First-principles data

Compound & Symmetry & System & Theory & Remark & Result & experiment \\
\hline
chalcopyrite AlCuS$_{2}$ & I-42d & on the r2SCAN structure & LC-ωPBE & - & theoretical smallest direct band-gap energy E$_{g}$,dir 7.92 eV & band gap = 3.49 eV (chalcopyrite, direct) \\
zincospiroffite (Zn$_{2}$Te$_{3}$O$_{8}$) & - & - & r2SCANh & of the electrons alone, at long wavelengths & index of refraction (n) 1.96; birefringence Δn 0.231 & - \\
Sn$_{2}$BaS$_{5}$ & Pccn & - & PBE0 & - & atomic volume 26 Å³/atom & volume = 25.21 Å³/atom (293 K, diffraction) \\
lorandite (TlAsS$_{2}$) & - & - & HSE06 & - & theoretical smallest direct band-gap energy E$_{g}$,dir 2.53 eV & band gap = 2.25 eV (lorandite, single crystal, polarized optical spectroscopy) \\
Tl$_{2}$O & R-3m & - & r2SCAN+D4 & - & atomic volume 23 Å³/atom & volume = 22.51 Å³/atom (diffraction) \\
ZnDyCsTe$_{3}$ & Cmcm & - & HSE06+D3 & 4f levels left out & theoretical smallest direct band-gap energy E$_{g}$,dir 2.01 eV & band gap = 2.12 eV (orthorhombic, approximate) \\
MgCaSi$_{2}$O$_{6}$ diopside & - & - & HSE06+D3 & - & theoretical VBM–CBM gap 7.2 eV & - \\
filled skutterudite Fe$_{4}$PrP$_{12}$ & - & - & AM05 & - & elastic stiffness c33 359 GPa; elastic stiffness c44 121 GPa; elastic stiffness c66 121 GPa & - \\
Fe$_{3}$P & I-4 & - & BEEF-vdW & - & total magnetic moment per atom 1.6 Bohr magnetons per atom & saturation moment per atom = 1.35 μB \\
monoclinic WMgO$_{4}$ & - & - & r2SCAN0 & - & theoretical VBM–CBM gap 6.1 eV & band gap = 4.06 eV (wolframite, monoclinic) \\
RhCeAs & Pnma & - & OFR2 & - & theoretical VBM–CBM gap 0.0 eV & - \\
CuCs$_{2}$Cl$_{4}$ & Pnma & - & PBEsol & from a calculation that gave no moduli & elastic stiffness c11 19.8 GPa; elastic stiffness c12 6.7 GPa; elastic stiffness c13 11.4 GPa; elastic stiffness c33 22.2 GPa; elastic stiffness c44 -0.1 GPa; elastic stiffness c66 2.4 GPa & - \\
In6S7 & P21/m & on the r2SCAN structure & an optimally tuned hybrid with spin-orbit coupling & - & theoretical VBM–CBM gap 1.1 eV & band gap = 0.64 eV (single crystal, electrical conductivity and Hall coefficient against temperature) \\
Al$_{2}$MnO$_{4}$ spinel & - & - & vdW-DF-cx & - & a-axis length 8.213 Å & a = 8.28 Å (spinel) \\
spinel LiTi2O4 & Fd-3m & - & r2SCAN+rVV10 & - & longitudinal velocity of sound 7.98 km/s; transverse elastic wave velocity 4.42 km/s; Debye temperature θ$_{D}$ 668 K & Debye temperature = 700 K (normal spinel, ceramic, 0 K, calorimetric, heat-pulse calorimetry) \\
zvyagintsevite (PbPd$_{3}$) & - & - & r2SCAN & - & atomic volume 17 Å³/atom & volume = 16.16 Å³/atom (diffraction) \\
spinel Sn3N4 & Fd-3m & - & HSE06 & - & orientation-averaged shear modulus G 112 GPa; isotropic modulus of elasticity E 282 GPa; isotropic transverse contraction ratio 0.262; elastic stiffness c11 297 GPa; elastic stiffness c12 148 GPa; elastic stiffness c13 148 GPa & shear modulus = 64 GPa (γ, spinel, nanoindentation) \\
BaSO4 & Pnma & - & HSE06 & - & ion-clamped dielectric constant 2.62 & - \\
LiCsSO$_{4}$ & Pnma & - & r2SCAN+rVV10 & - & atomic volume 16 Å³/atom & volume = 16.25 Å³/atom (diffraction) \\
pyrochlore Ti$_{2}$Yb$_{2}$O$_{7}$ & - & - & LAK & - & elastic stiffness c33 362 GPa; elastic stiffness c44 99.8 GPa; elastic stiffness c66 99.8 GPa & - \\
strontianite (SrCO3) & Pnma & - & r2SCAN & - & formation enthalpy -2.5 eV per atom & formation enthalpy = -279.2 kcal/mol, or -2.421 eV/atom (crystalline) \\
Os$_{2}$Si$_{3}$ & Pbcn & - & r2SCAN & - & theoretical smallest direct band-gap energy E$_{g}$,dir 0.95 eV & band gap = 2.3 eV (orthorhombic) \\
ferrite (Fe) & - & - & r2SCAN & - & Fe spin moment 2.81 μ_B & ordered moment = 2.2 μB (bcc, for Fe, 0 K, neutron diffraction) \\
Nb$_{2}$CuTl$_{3}$Se$_{12}$ & P2$_{1}$/c & - & PBE & it relaxed far from the starting structure & formation enthalpy -0.5 eV per atom & - \\